Computed values

At the HSE06 level, cubic nickel diantimonide (Pa$\bar{3}$, No. 205) (remark: doubtful: it includes the strain energy of another functional's geometry) shows an E$_f$ of -0.23 eV per atom. As measured, NiSb2 (ε, Pnnm) has a formation enthalpy of -74.1 kJ/mol.
According to r2SCAN+rVV10, YHfNi2Al4 (Amm2) has an E$_f$ of -0.64 eV per atom.
At the WC level, the (010) face of orthorhombic BeCd$_2$SeTe$_2$ (Imm2, No. 44) (t$_{film}$ = 8.5 Å) (remark: doubtful: it includes the strain energy of another functional's geometry) shows a surface energy of 0.32 J m⁻².
At the PBEsol level, BaCoSi (P4/nmm) shows an atomic volume of 24.8 Å^3/atom.
According to r2SCAN, F$_{\mathrm{i}}$ (q = 0) in monoclinic Pb$_4$SnS$_4$Se (Cm, No. 8) (cell size N$_{atoms}$ = 30) has a maximum atomic displacement in the host lattice of 0.390 Å.
At the LDA level, aluminum shows an atomic volume of 15.9 Å^3/atom. As measured, it has a volume of 16.41 Å³/atom (diffraction).
At the PBEsol level, monoclinic FeIr$_2$Ni$_8$ (C2/m, No. 12) shows an incompressibility of 243 GPa.
At the HSE06 level, orthorhombic BaAg$_2$VSe$_4$ (I222, No. 23) shows a magnetic moment of 0.13 μ_B/atom.
At the vdW-DF2 level, Se$_{\mathrm{F}}$ in cubic Cs$_2$RbGaF$_6$ (Fm$\bar{3}$m, No. 225) (1/18 substitution) (remark: doubtful: it includes the strain energy of another functional's geometry) shows a ΔE$_{sub}$ of 5.77 eV.
At the HSE06 level, the (010) face of orthorhombic Ca$_2$CdSb$_2$ (Pnma, No. 62) (t$_{film}$ = 6.9 Å) shows a calculated minimum direct band gap of 0.690 eV.
At the r2SCAN level, Ge$_{\mathrm{Si}}$ in tetragonal SrRhCoSi$_2$ (I$\bar{4}$m2, No. 119) (1/10 substitution) shows an average DOS within approximately ±0.4 eV of the Fermi level of 0.387 states/eV per atom.
At the OFR2 level, a neutral Au-on-Mg antisite in SrMg2YAu4 (R-3m) (32-atom cell) shows an average DOS within approximately ±0.4 eV of the Fermi level of 0.482 states/eV per atom.